DFT results

Formula; Space group; Case; Functional; Remark; Result; observed
Cu2TlAlSeS3; P1, #1; -; HSE06; -; calculated band gap 1.18 eV; -
LuHfN; P-6m2, #187; in the ScHfN lattice; HSE06; without LO-TO splitting; top optical phonon 604 cm-1; -
V6Mn4CoPd; I4/mmm, #139; -; LDA; -; calculated band gap 0.00 eV; -
WNi3; Pm-3m, #221; -; PBEsol; without LO-TO splitting; top optical phonon 238 cm-1; -
SrGa2Si2; P-3m1, #164; -; AM05; -; volume 21.9 Å³/atom; -
Pt2AgAu; P2/m; -; EAM (force field); -; volume 15.6 Å³/atom; -
H2Pb2SOI2; Cm, #8; -; r2SCAN+rVV10; -; "mean distance from O to its nearest neighbour 0.971 Å; mean distance from S to its nearest neighbour 1.348 Å"; -
MgCd2Zn2O5; R3m, #160; -; PBEsol; -; energy of formation -1.48 eV/atom; -
CuGa3As2Se2; P-4m2, #115; external pressure of 1.5 GPa; HSE06; -; lowest optical phonon at the zone centre (negative if imaginary) 57.61 cm⁻¹; -
Ru3Ir; P63/mmc, #194; -; HSE06; -; calculated band gap 0.00 eV; -
L10 NiPt; -; -; vdW-DF-C09; -; "density of states within about 0.4 eV of the Fermi level 1.535 states/eV per atom; spin polarisation near the Fermi level -36.16 %; largest spin moment on one atom 0.718 μB"; Ni0.5Pt0.5 (alloy, Fm-3m): ordered moment 0.28 μB (for Ni, magnetic diffuse neutron scattering)
TiTaInC; P63mc, #186; -; HSE06; without LO-TO splitting; top optical phonon 667 cm-1; -
Hg7Sn; Fm-3m, #225; -; PBEsol; -; energy of formation 0.00 eV/atom; -
ZrV4Hf; F-43m, #216; -; PBEsol+DMFT; -; "largest lasting moment of a d shell in the paramagnet 0.472 μB; largest instantaneous moment of a d shell 1.965 μB; mass enhancement of the quasiparticles 1.308"; -
YScAlN3; P3m1; +1.6% uniaxial strain along [1-100]; r2SCAN; -; calculated smallest direct gap 1.924 eV; -
SrAg4P2; R-3m, #166; -; WC; -; density of states within about 0.2 eV of the Fermi level 0.113 states/eV per atom; -